Task: estimate the HSE06@PBE result for a (111)-oriented surface of PbF2 [No. 225] (6.8 Å thin film).
Answer: calculated min. direct gap 6.015 eV
As measured, bulk PbF2 (cubic, Fm-3m) has a band gap of 5.0 eV.

Q: What does PBE0@PBE give for the (11-20) surface of KNO3 [R3m] (11.0 Å film)?
A: The calculated min. direct gap is 5.996 eV.

Task: estimate the DFT-HSE06 result for a nanosheet of In6Te3Se2S [No. 8] (2-layer-thick film).
Answer: calculated min. direct gap 1.492 eV

Task: estimate the HSE06@PBE result for a (010)-oriented surface of SnGe2C3 [No. 44] (slab thickness 15.0 Å, H-passivated).
Answer: calculated min. direct gap 2.525 eV

Q: What does DFT-HSE06 give for a (110)-oriented surface of zinc-blende BP [No. 216] (8.0 Å thin film)?
A: The calculated min. direct gap is 2.028 eV.
In experiments on BP (F-43m), the smallest direct gap is 4.25 eV (film, photo- and electroreflectance).

Task: estimate the DFT-PBEsol result for the (100) surface of NaLaCd4P4 [P2/m] (7.0 Å film).
Answer: calculated min. direct gap 0.975 eV

Task: estimate the DFT-HSE06 result for a (010)-oriented surface of YGaAl2N4 [No. 12] (6.1 Å thin film).
Answer: calculated min. direct gap 2.090 eV

Q: What does HSE06@PBE give for a (010)-oriented surface of ordered Hf0.5Zr0.5O2 [No. 7] (15.2 Å thin film)?
A: The calculated min. direct gap is 5.234 eV.

Q: What does HSE06@PBE give for BaPbS2 [R-3m]?
A: The calculated min. direct gap is 2.470 eV.

Task: estimate the rev-vdW-DF2 result for a nanosheet of TlGaSeTe [No. 160] (2-layer-thick film).
Answer: calculated min. direct gap 0.623 eV

Task: estimate the rVV10 result for a nanosheet of AuH4CoO4 [No. 2] (1-layer-thick film).
Answer: calculated min. direct gap 0.747 eV

Q: What does HSE06@PBE give for WMo2S3Se3 [Cm]?
A: The calculated min. direct gap is 1.943 eV.